First-principles data

DFT-r2SCAN gives ordered Ga0.2In0.8As0.2Sb0.8 (R3m) (under uniaxial strain of +1.5% in the [0001] direction) a D(E) averaged from about 0.2 eV below to about 0.2 eV above E_F of 0.057 states/eV per atom, a total energy per atom referenced to zero strain of 1.769 meV/atom and a uniaxial stress (+ tensile, − compressive) of 1.175 GPa. PET-OMAD-S (machine-learned potential) predicts that silver tin selenide (Ag2SnSe3) (Cmc21) (ε_biax = -3% in the (001) plane) has a total energy per atom referenced to zero strain of 9.839 meV/atom and a half-trace of the in-plane stress tensor (compression negative) of -1.956 GPa. DFT-r2SCAN predicts that magnesium titanium nitride (MgTiN2) (R-3m) has an electron effective mass m* of 0.46 m0. rev-vdW-DF2 gives gold(I) cyanide (AuCN) (P6mm) an electron effective mass m* of 0.20 m0. DFT-r2SCAN predicts that lithium lutetium niobium oxide (LiLu2NbO6) (P21/c) (ε_biax = +1.6% in the (010) plane) has a V/N of 11.8 Å³ per atom. WC predicts that intermetallic Nb2MoPt (P4/mmm) has a D(E) averaged from about 0.2 eV below to about 0.2 eV above E_F of 0.927 states/eV per atom and an average v_F of 3.856 10⁵ m/s. DFT-HSE06 gives intermetallic Mo3Rh4Ni (Cmm2) (remark: doubtful: it includes the strain energy of another functional's geometry) a heat of formation of -0.05 eV/atom. TASK predicts that rubidium zinc phosphide (RbZn4P3) (R-3m) has a hole eff. mass (directional harmonic avg.) of 0.293 m0. PET-OMat-S (machine-learned potential) predicts that ScAgNiGa (P-3m1) has a V/N of 16.8 Å³ per atom. In the lab, C6H6S6 (P21/c) at ambient pressure shows a volume of 14.51 Å³/atom (293 K, diffraction). rVV10 predicts that C6H6S6 (P21/c) (under 1.5 GPa pressure) has a V/N of 12.4 Å³ per atom. DFT-r2SCAN predicts that Na2CdSiSeS3 (Cmc21) has a computed VBM–CBM gap of 2.79 eV. HSEsol predicts that hafnium bismuth antimonide (Hf2BiSb3) (Fmm2) has a computed VBM–CBM gap of 0.00 eV. DFT (LDA) gives CB4Cl6O (R3m) ([11-20], [0001] shear strain component = +3%) (remark: doubtful: the result may have an error that comes from the set-up or the analysis) a hole eff. mass (directional harmonic avg.) of 4.954 m0. DFT-r2SCAN predicts that rubidium magnesium hydride (Rb2MgH4) (I4/mmm) has a V/N of 17.3 Å³ per atom. DFT (LDA) predicts that C7H5BrO2 (P21) has a hole eff. mass (directional harmonic avg.) of 2.442 m0. HSEsol+SOC predicts that intermetallic TiMo5 (Cmmm) (in the unit cell of HfMo5) has a D(E) averaged from about 0.2 eV below to about 0.2 eV above E_F of 0.394 states/eV per atom.